Computed values

GGA-PBEsol gives the point defect O_N (site 3 of 4) in orthorhombic NbHf2CN2 (space group Pmm2, orthorhombic) (12.5% O doping) an a-axis lattice constant of 3.180 Å, a cell length b of 4.479 Å, a length of lattice vector c of 9.566 Å, a doped-site bond distance d_avg, averaged over the 6 nearest neighbours of 2.350 Å and a per-atom volume change ΔV/V0 of 0.435 %.

GGA-PBEsol predicts that rhombohedral Ga2In2PSb3 (space group R3m, rhombohedral) has an a-axis lattice constant of 4.352 Å and a length of lattice vector c of 42.99 Å.

GGA-PBEsol gives orthorhombic TiSi (titanium silicide) (space group Cmmm, orthorhombic) an a-axis lattice constant of 3.625 Å, a cell length b of 4.116 Å, a length of lattice vector c of 3.794 Å, a ρ of 4.456 g cm⁻³, a ⟨dNN⟩ of 2.624 Å and a closest atom–atom distance of 2.624 Å. In the lab, TiSi (Pnma) shows a density of 4.32 g/cm³ (X-ray).

GGA-PBEsol predicts that the point defect Sn_In in orthorhombic Al2InP2As (space group Imm2, orthorhombic) (1 out of 5) has an a-axis lattice constant of 3.985 Å, a cell length b of 12.12 Å, a length of lattice vector c of 5.660 Å, a doped-site bond distance d_avg, averaged over the 4 nearest neighbours of 2.609 Å and a per-atom volume change ΔV/V0 of 0.182 %.

GGA-PBEsol predicts that the point defect Sb_Cd in wurtzite CdS (space group P63mc, hexagonal) (12.5% Sb doping) has an a-axis lattice constant of 4.094 Å, a length of lattice vector c of 6.876 Å, a doped-site bond distance d_avg, averaged over the 4 nearest neighbours of 2.703 Å and a per-atom volume change ΔV/V0 of 0.477 %.

GGA-PBE predicts that a (11-20) slab of WC (tungsten carbide) (roughly 9 angstroms thick) has an a-axis lattice constant of 5.411 Å, a cell length b of 5.998 Å, a ⟨dNN⟩ of 1.993 Å and an out-of-plane distance between the outermost atoms of 8.086 Å.

r²SCAN predicts that tetragonal Ni2B (nickel boride) (space group I4/mcm, tetragonal) has an a-axis lattice constant of 4.927 Å, a length of lattice vector c of 4.214 Å, a ρ of 8.323 g cm⁻³, a ⟨dNN⟩ of 2.111 Å and a closest atom–atom distance of 2.107 Å. Experiment gives it a = 4.977, c = 4.235 Å (powder XRD) and a density of 7.9 g/cm³ (298 K).

GGA-PBEsol gives tetragonal PbTiO3 (space group P4mm) an a-axis lattice constant of 3.875 Å and a length of lattice vector c of 4.190 Å. Experiment gives it a = 3.896, c = 4.144 Å (tetragonal perovskite, 298 K).

GGA-PBE predicts that the point defect Cd_Ga in trigonal GaIn2SbAs2 (space group P3m1, trigonal) (1 out of 4) has an a-axis lattice constant of 4.380 Å, a length of lattice vector c of 10.83 Å, a doped-site bond distance d_avg, averaged over the 4 nearest neighbours of 2.749 Å and a per-atom volume change ΔV/V0 of 1.164 %.

GGA-PBEsol gives Mg3SeTe2 (space group Immm) an a-axis lattice constant of 4.062 Å, a cell length b of 5.765 Å, a length of lattice vector c of 12.24 Å, a ρ of 4.715 g cm⁻³, a ⟨dNN⟩ of 2.817 Å and a mean nearest-neighbour (NN) distance of selenium for a coordination number of 6 of 2.791 Å.

r²SCAN gives Zr3TiN4 (space group P4/mmm) an a-axis lattice constant of 3.198 Å and a length of lattice vector c of 9.025 Å.

r²SCAN gives the point defect Al_Si (next to 4 Si) in orthorhombic SnSi5 (tin silicide) (space group Imm2, orthorhombic) (10% Al doping) an a-axis lattice constant of 3.994 Å, a cell length b of 11.97 Å, a length of lattice vector c of 5.703 Å, a doped-site bond distance d_avg, averaged over the 4 nearest neighbours of 2.449 Å and a per-atom volume change ΔV/V0 of 2.373 %.